First-principles data

hexagonal CaCo10Y (P6/mmm, No. 191) | r2SCAN meta-GGA | net spin moment 1.39 μ_B/atom
trigonal GaSnTi6 (P-3m1, No. 164) | DFT (PBE) | net spin moment 0.00 μ_B/atom
GeSi2O6 (P32) | r2SCAN meta-GGA | net spin moment 0.00 μ_B/atom
K5Na7O6 (P1) | r2SCAN meta-GGA | net spin moment 0.00 μ_B/atom
tetragonal B2Fe2Si (I4/mmm, No. 139) | r2SCAN meta-GGA | net spin moment 0.00 μ_B/atom
rhombohedral IrNaO3 (R-3, No. 148) | r2SCAN+rVV10 | net spin moment 0.00 μ_B/atom
tetragonal AlCuFe2 (I4/mmm, No. 139) | DFT (PBE) | net spin moment 1.15 μ_B/atom; vs measured: AlCuFe2 (F-43m): saturation moment per atom 0.825 μB (polycrystal, 5 K, SQUID magnetometry at 5 T)
CuFeOF3 (P21) | r2SCAN+rVV10 | net spin moment 0.00 μ_B/atom